Computed values

- zinc-blende GaN [F-43m]: GGA-PBEsol average ε_∞ 5.968, directionally averaged long-wavelength refractive index 2.443, birefringence Δn (n_e − n_o) 0.000 [measured: electronic permittivity 5.35 (zinc blende, single crystal, 300 K), refractive index 2.3 (sphalerite, 298 K, average between LO phonon and gap (n infinity))]
- GaAl2P3 [I-4m2]: GGA-PBEsol average ε_∞ 9.036, directionally averaged long-wavelength refractive index 3.006
- Na8Se3S [Pm-3m]: GGA-PBEsol average ε_∞ 3.868, directionally averaged long-wavelength refractive index 1.967, birefringence Δn (n_e − n_o) 0.000
- GeSi2N4 [Fd-3m]: GGA-PBEsol average ε_∞ 5.712, directionally averaged long-wavelength refractive index 2.390, birefringence Δn (n_e − n_o) 0.000
- HfTiO4 [I4_1md]: GGA-PBE average ε_∞ 6.118, directionally averaged long-wavelength refractive index 2.474, birefringence Δn (n_e − n_o) 0.180 [measured: HfTiO4 (orthorhombic, Pbcn): refractive index 2.08 (film, at 550 nm, as deposited, XPS Hf:Ti 0.48:0.52)]
- Li8S3O [Pm-3m]: GGA-PBE average ε_∞ 3.787, directionally averaged long-wavelength refractive index 1.946, birefringence Δn (n_e − n_o) 0.000
- zinc-blende AlAs: GGA-PBEsol average ε_∞ 9.527, directionally averaged long-wavelength refractive index 3.087, birefringence Δn (n_e − n_o) 0.000 [measured: electronic permittivity 8.16 (300 K), refractive index 3.1 (approximate)]
- NaAg2CuI4 [P-42m]: GGA-PBE average ε_∞ 4.603
- Bi2O2IBr [Pmn2_1]: r2SCAN meta-GGA average ε_∞ 6.285, directionally averaged long-wavelength refractive index 2.507
- BiAsF10 [P4/m]: r2SCAN+D3(BJ) average ε_∞ 2.215, directionally averaged long-wavelength refractive index 1.488, birefringence Δn (n_e − n_o) 0.067
- K2H6SnO6 [R-3]: GGA-PBE average ε_∞ 2.716, directionally averaged long-wavelength refractive index 1.648, birefringence Δn (n_e − n_o) 0.022
- Mg2CdZnO4 [P3m1]: PBE+D3(BJ) (remark: doubtful) average ε_∞ 4.098
- AlBN2 [P3m1]: GGA-PBEsol average ε_∞ 4.936, directionally averaged long-wavelength refractive index 2.222, birefringence Δn (n_e − n_o) 0.003
- B3C6PN2 [P1]: GGA-PBEsol average ε_∞ 6.709
- A-type Y2O3 [P-3m1]: r2SCAN+D3(BJ)-ATM average ε_∞ 4.112, directionally averaged long-wavelength refractive index 2.028, birefringence Δn (n_e − n_o) -0.050 [measured: Y2O3 (Ia-3): electronic permittivity 3.7 (from n squared), refractive index 1.915 (single crystal, at 570 nm, 300 K)]
- ilmenite-type ZnSnO3: GGA-PBEsol average ε_∞ 4.819, directionally averaged long-wavelength refractive index 2.195
- HfZrTiSiO8 [I-4m2]: GGA-PBE average ε_∞ 4.588, directionally averaged long-wavelength refractive index 2.142, birefringence Δn (n_e − n_o) 0.152
- KO3Br [R3m]: r2SCAN+D3(BJ)-ATM average ε_∞ 2.818, directionally averaged long-wavelength refractive index 1.679, birefringence Δn (n_e − n_o) -0.135 [measured: refractive index 1.678 (trigonal, at 589 nm, in the basal plane)]
- α-CsCl [Pm-3m]: r2SCAN meta-GGA average ε_∞ 2.701, directionally averaged long-wavelength refractive index 1.644, birefringence Δn (n_e − n_o) 0.000 [measured: electronic permittivity 2.6, refractive index 1.606 (cubic, single crystal, at 10000 nm, 298 K)]
- S [P3_121]: PBE+D3(BJ) average ε_∞ 5.973, directionally averaged long-wavelength refractive index 2.444 [measured: S (amorphous): refractive index 1.998 (at 589 nm, 298 K)]
- defect chalcopyrite ZnGa2Se4 [I-4]: GGA-PBEsol average ε_∞ 8.025, directionally averaged long-wavelength refractive index 2.833
- Zn4SiGe3N8 [P1]: GGA-PBE average ε_∞ 5.660, directionally averaged long-wavelength refractive index 2.379
- Ca2AsCl [P3m1]: GGA-PBEsol average ε_∞ 5.177, directionally averaged long-wavelength refractive index 2.275
- MgZnSi2O6 [R3]: GGA-PBE average ε_∞ 3.492, directionally averaged long-wavelength refractive index 1.869, birefringence Δn (n_e − n_o) 0.003